Compound; Symmetry; Case; Theory; Remark; Formation energy per atom [eV per atom]; observed
Mn2NbTe6; C2/m; -; HSE06; doubtful: it includes the strain energy of another functional's geometry; -0.31; -
ScPtCuAl; F-43m; -; HSE06; -; -0.92; -
TiCaF6; R-3; -; r2SCAN; -; -3.92; -
Mo3Co5; P4/mmm; -; PBEsol; doubtful: it relaxed to a cell whose proportions differ from the given one's by over 8%; 0.12; -
CrMoTa2N4; P-6m2; -; SevenNet-l3i5 (machine-learned potential); -; -0.57; -
MoPt3; I4/mmm; -; MS-B86bl; doubtful: it includes the strain energy of another functional's geometry; -0.31; -
Al5As4Sb; R-3m; -; HSE06; doubtful: it includes the strain energy of another functional's geometry; -0.24; -
W4SeTe7; P3m1; -; rev-vdW-DF2; -; -0.10; -
GeSbSe; C2/m; -; rev-vdW-DF2; -; -0.06; -
MgHg2S3; Cm; Cm order; LDA; doubtful: it includes the strain energy of another functional's geometry; -0.68; -
ZrTeFI; P1; -; r²SCAN+D3(BJ); -; -1.94; -
NTe; Cmcm; started as P21/c; SCAN+rVV10; -; 0.82; -
D019 Co3Mo; -; -; PBEsol; -; -0.11; formation enthalpy = -21.2 kJ/mol, or -0.05493 eV/atom (298 K, solid-electrolyte emf data)
VZrHfN2; Cm; -; AM05; doubtful: it includes the strain energy of another functional's geometry; -1.47; -
Sn2Ta3Zr; Fmm2; -; PET-OMAD-S (machine-learned potential); -; 0.04; -
ZnHgS2; P21/m; -; r²SCAN+rVV10; -; -0.51; -